Calculated properties

Q: What does DFT (PBE) give for CsLuTi2O6 [Amm2]?
A: The calculated minimum direct band gap is 3.302 eV.

Q: What does PET-OMat-S (machine-learned potential) give for Rb2P3 [Fmmm]?
A: The cell volume per atom is 34 A^3/atom.
Experimentally, it has a volume of 31.77 Å³/atom (diffraction).

Task: estimate the PET-MAD-S 1.6 (machine-learned potential) result for CsTlAs2F12 [P-1] (-3.6% biaxial strain in the (001) plane, other dimensions held).
Answer: strain-induced change in total energy 6.225 meV atom⁻¹ and average in-plane stress (tensile positive) -1.927 GPa

Q: What does DFT (PBE) give for NbWS2Se2 [P-6m2]?
A: The D(E) averaged from about 0.2 eV below to about 0.2 eV above EF is 0.471 states/eV per atom.

Q: What does DFT (PBEsol) give for Li2BaI4 [P-42m]?
A: The formation energy from the elements is -1.5 eV atom⁻¹.

Q: What does DFT (PBEsol) give for WMo4 [Fmmm]?
A: The unit-cell parameter a is 3.139 Å, the unit cell dimension b is 4.439 Å, the lattice constant c is 22.17 Å, the crystal density is 12.21 g/cc, the average distance from each atom to its closest neighbor is 2.712 Å and the shortest bond length from W to its first coordination sphere is 2.718 Å.

Task: estimate the DFT (PBE) result for Al4Te [P42/nmc].
Answer: D(E) averaged from about 0.2 eV below to about 0.2 eV above EF 0.453 states/eV per atom

Q: What does HSE03 give for ordered In0.5Al0.5N [P-4m2]?
A: The calculated minimum direct band gap is 2.062 eV.
In experiments on In0.5Al0.5N (alloy, wurtzite, P63mc), the optical gap is 2.56 eV (film, sputtered on sapphire, degenerate n-type 10^20-10^21 cm-3, Burstein-Moss shifted).

Q: What does DFT (PBEsol) give for MgMnC2O6 [R-3]?
A: The total magnetic moment per atom is 0.5 Bohr magnetons per atom.

Task: estimate the DFT (PBE) result for Co2NBr [P3m1] (remark: doubtful).
Answer: D(E) averaged from about 0.2 eV below to about 0.2 eV above EF 0.943 states/eV per atom, avg. Fermi velocity vF 1.786 10⁵ m/s, spin polarization around the Fermi energy -9.92 % and highest spin magnetic moment among all atomic sites 1.491 μ_B

Q: What does DFT (PBEsol) give for Sn2CGe [P63mc] (+2% biaxial strain in the (0001) plane)?
A: The D(E) averaged from about 0.2 eV below to about 0.2 eV above EF is 0.182 states/eV per atom, the strain-induced change in total energy is 7.307 meV atom⁻¹ and the average in-plane stress (tensile positive) is 2.686 GPa.

Q: What does PW91 give for YSc2In2N5 [R-3m]?
A: The CBM effective mass is 0.57 m_e.

Q: What does HSE06@PBE give for Sr2BiNbO6 [Amm2]?
A: The calculated minimum direct band gap is 4.800 eV.

Q: What does DFT (PBE) give for Sn5S9Se [P3m1]?
A: The CBM effective mass is 0.38 m_e.

Q: What does r2SCAN meta-GGA give for RuMoN2 [R-3m] (at 2 GPa)?
A: The cell volume per atom is 10 A^3/atom.

Q: What does GFN1-xTB (tight binding) give for normal spinel magnesium gallate?
A: The Voigt–Reuss–Hill shear modulus is 38.31 GPa, the Young's modulus (Voigt–Reuss–Hill average) is 102.4 GPa, the relative total energy (Imma phase taken as zero) is 118.8 meV atom⁻¹, the Poisson's ratio νH in the Hill approximation is 0.337, the polycrystalline longitudinal elastic wave velocity vl is 5.638 km/s and the transverse elastic wave velocity in the polycrystal is 2.796 km/s.

Task: estimate the DFT (PBEsol) result for ordered Si0.5Ge0.5 [R-3m] (+2% uniaxial strain along [11-20]).
Answer: calculated VBM–CBM gap 0.1 eV
When Si0.5Ge0.5 (alloy, amorphous) is measured, the optical gap is 1.43 eV (film, hydrogenated a-Si,Ge:H, about 50 at.% Ge, magnetron sputtered, Tauc plot).

Task: estimate the DFT (PBEsol) result for NbMo3As4 [Pm].
Answer: formation energy from the elements -0.4 eV atom⁻¹

Task: estimate the HSE06 hybrid DFT result for diamond-cubic germanium (at 1.5 GPa).
Answer: calculated minimum direct band gap 1.109 eV

Task: estimate the MACE-MPA-0 (machine-learned potential) result for InGaAl2P4 [Pm].
Answer: formation energy from the elements -0.5 eV atom⁻¹

Task: estimate the r2SCAN meta-GGA result for As2SbTe2S [P-3m1].
Answer: crystal density 6.186 g/cc, average distance from each atom to its closest neighbor 2.872 Å, unit-cell parameter a 3.821 Å, lattice constant c 11.86 Å and average distance from the As site to its 6 nearest neighbors 2.776 Å

Task: estimate the EAM (force field) result for FePtNi6 [Cmcm] (remark: without LO-TO splitting).
Answer: highest-frequency Γ mode without LO–TO splitting 311 cm-1

Task: estimate the r2SCAN meta-GGA result for BAl3N4 [Cm].
Answer: CBM effective mass 0.50 m_e

Q: What does PBE+D3(BJ) give for TaPtS4 [C2/m] (at 1 GPa)?
A: The calculated VBM–CBM gap is 0.0 eV.

Task: estimate the r2SCAN meta-GGA result for LiBiGe2O6 [P4/mmm] (at 3 GPa).
Answer: calculated VBM–CBM gap 1.9 eV

Task: estimate the SevenNet-l3i5+D3(BJ) (machine-learned potential) result for Ga2SeS [P-6m2].
Answer: formation energy from the elements -0.6 eV atom⁻¹

Task: estimate the PET-MAD-S 1.6 (machine-learned potential) result for Cu3AsS3 [R3c].
Answer: formation energy from the elements -0.2 eV atom⁻¹
Experiment gives Cu3AsS3 (phase not stated) a formation enthalpy of -163.9 kJ/mol, or -0.2427 eV/atom (298 K, EMF).

Q: What does MACE-MPA-0 (machine-learned potential) give for cubic perovskite magnesium titanate?
A: The Voigt–Reuss–Hill shear modulus is 74.02 GPa, the Young's modulus (Voigt–Reuss–Hill average) is 194.2 GPa, the c11 is 317.7 GPa, the c12 is 98.88 GPa, the c44 is 56.72 GPa and the Poisson's ratio νH in the Hill approximation is 0.312.

Q: What does DFT (PBEsol) give for C15 NaAu2 (at 10 GPa)?
A: The calculated VBM–CBM gap is 0.0 eV.

Q: What does DFT (PBEsol) give for a free-standing 2D crystal of HfVSe4 (+1% uniaxial strain along a shortest lattice vector, other dimensions held)?
A: The total magnetic moment per atom is 0.2 Bohr magnetons per atom.

Task: estimate the PET-OMAD-S (machine-learned potential) result for NbTi3Si2Ge2 [Pmm2].
Answer: lowest zone-center optical phonon frequency (negative if imaginary) 88.78 cm-1

Q: What does DFT (PBEsol) give for anatase (titanium dioxide)?
A: The directionally averaged hole effective mass (harmonic mean) is 1.401 m_e.
Experiment gives it a hole mass of 0.8 m_e (anatase).